{"compound": "LiOH·H2O", "space_group": "C2221", "method": "r2SCAN+rVV10", "volume [Å³ per atom]": 7.3, "measured": "LiH3O2 (C2/m): volume = 7.59 Å³/atom (diffraction)"}
{"compound": "trigonal Ra2P2S6", "space_group": "P-3m1", "method": "DFT-HSE06", "calculated band gap [eV]": 2.90}
{"compound": "tetragonal AlGaNa2O4", "space_group": "I-4", "method": "DFT-r2SCAN", "hole self-trapping energy [eV]": 0.79, "depth of the self-trapped hole's level [eV]": 2.06}
{"compound": "monoclinic Al4Mg2B2O11", "space_group": "C2/c", "method": "DFT-r2SCAN", "bulk modulus [GPa]": 138}
{"compound": "PuGeO4", "space_group": "I41/a", "method": "r2SCAN+rVV10", "density [g/cm³]": 8.96, "energy above competing phases [meV/atom]": 49, "cohesive energy [eV/atom]": 5.91}
{"compound": "triclinic GdGe16PTe30", "space_group": "P1", "method": "r2SCAN+rVV10", "remark": "the magnetic order is undecided", "largest atomic moment [μB]": 7.04, "magnetisation [T]": 0.05, "lead of parallel spins over the best other order [meV per magnetic atom]": 0.0}
{"compound": "rhombohedral TaSc3C3", "space_group": "R3m", "method": "r2SCAN+rVV10", "density [g/cm³]": 5.90, "cohesive energy [eV/atom]": 7.02, "states at Fermi level [per eV per atom]": 0.227}
{"compound": "Hf7Nb42Ge23", "space_group": "Pm", "system": "neutral Nb vacancy, Nb-rich", "method": "DFT-r2SCAN", "formation energy [eV]": -0.07}
{"compound": "LaSnAsO", "space_group": "P-3m1", "method": "r2SCAN+rVV10", "density [g/cm³]": 6.40, "energy above competing phases [meV/atom]": -42, "cohesive energy [eV/atom]": 5.38}
{"compound": "orthorhombic Al2GaN3(310)", "space_group": "Cmc21", "method": "r2SCAN+rVV10", "ionization energy [eV]": 5.85}
{"compound": "pyrite-type CdS2", "space_group": "Pa-3", "method": "r2SCAN+rVV10", "formation energy [eV per atom]": -0.50}
{"compound": "triclinic Y5Dy11O24", "space_group": "P1", "method": "DFT-r2SCAN", "bulk modulus [GPa]": 154}
{"compound": "cubic SnPd6La(111)", "space_group": "Fm-3m", "method": "RPBE", "adsorption energy of H by RPBE [eV]": -0.50, "adsorption energy of OH by RPBE [eV]": -0.56, "adsorption energy of H less that of OH by RPBE [eV]": 0.06}
{"compound": "monoclinic In3Pt6Ca13Ba2", "space_group": "C2/m", "method": "DFT-r2SCAN", "density [g/cm³]": 5.48, "energy above competing phases [meV/atom]": 19, "cohesive energy [eV/atom]": 3.78, "states at Fermi level [per eV per atom]": 0.36}
{"compound": "rhombohedral Al6Ni9Si10", "space_group": "R-3m", "method": "DFT-r2SCAN", "bulk modulus [GPa]": 164}
{"compound": "YPtAs", "space_group": "P63/mmc", "method": "DFT-r2SCAN", "formation energy [eV per atom]": -1.38}
{"compound": "orthorhombic Ga2Pd5Ge", "space_group": "Pbam", "method": "DFT-r2SCAN", "magnetic moment [μB per atom]": 0.00}
{"compound": "monoclinic Ge3AsTe6", "space_group": "P21/m", "method": "r2SCAN+D4", "density [g/cm³]": 6.02, "energy above competing phases [meV/atom]": 85, "states at Fermi level [per eV per atom]": 0.30}
{"compound": "tetragonal BePt5Hf", "space_group": "P4/mmm", "method": "DFT-r2SCAN", "formation energy [eV per atom]": -0.88}
{"compound": "tetragonal InIr2Si2", "space_group": "I4/mmm", "method": "DFT-r2SCAN", "formation energy [eV per atom]": -0.39}
{"compound": "Cu2Ga2TeSe3", "space_group": "C2", "system": "(20-1) surface", "method": "DFT-r2SCAN", "surface energy [J/m²]": 0.42}
{"compound": "CsMgBi", "space_group": "Cmcm", "method": "HSE06 with spin-orbit coupling", "excess of the least direct gap over the band gap by HSE06 with spin-orbit coupling [eV]": 0.00, "narrowing of HSE06's band gap by spin-orbit coupling [eV]": 0.59}
{"compound": "ε1-Cu3Ge", "space_group": "Pmmn", "method": "DFT-r2SCAN", "shear modulus [GPa]": 52, "Young's modulus [GPa]": 140}
{"compound": "Heusler SnTiPd2(211)", "space_group": "Fm-3m", "method": "DFT-r2SCAN", "surface energy [J/m²]": 1.45}